Li3O4Ta (space group Pmn2_1, no. 31), uniaxial strain ∥ [001]: +1%, transverse dimensions constant / hybrid DFT (HSE06) / calculated band gap 7.0 eV; vs measured: unstrained Li3O4Ta (alloy, Fm-3m): band gap = 4.65 eV
white tin (Sn), at 3 GPa / DFT-PBE / calculated band gap 0.0 eV; vs measured: Sn (I41/amd) at ambient pressure: band gap = 0 eV (a metal, no gap)
CGe2Pb2Ta (space group P3m1, no. 156), at 1 GPa / DFT-PBE / calculated band gap 0.0 eV
SnGe4S2Se3 (space group R3m), +2% biaxial strain in the (10-10) plane / DFT-PBEsol / calculated band gap 0.0 eV